Calculated properties

brownmillerite barium indate, uniaxial strain ε = +1.2% along [100]
functional: HSE06
calculated band gap: 2.14 eV
experiment: Ba2In2O5 (Ima2): optical gap = 2.94 eV (at an unstated temperature, by diffuse reflectance spectroscopy, on a polycrystal)

tetragonal ordered Ba0.5Sr0.5CuSF (P4mm), shear strain of +1.2% between the [110] and [001] directions
functional: r2SCAN+D4
calculated band gap: 2.02 eV

monoclinic CuInW2O8 (C2/c)
functional: HSE06
calculated band gap: 2.13 eV

rhombohedral YOH (R-3m)
functional: LDA
calculated band gap: 2.64 eV
experiment: YOH (fcc): optical gap = 3.6 eV (film, direct allowed transitions, approximate value)

WGe2 (I4/mmm), -1% uniaxial strain along [110]
functional: optB88-vdW
calculated band gap: 0.00 eV

tetragonal MnZn2CoSe4 (P-42m)
functional: SCAN
calculated band gap: 0.58 eV

orthorhombic ordered Hg0.25Cd0.75Te (Pmm2)
functional: optB86b-vdW
calculated band gap: 0.16 eV
experiment: Hg0.25Cd0.75Te (alloy, F-43m): optical gap = 1.03 eV (film, electrodeposited, annealed at 300 C, optical absorption)

Ni2GaSi (P63/mmc), on the lattice of Ni2GaAl
functional: HSE06
calculated band gap: 0.00 eV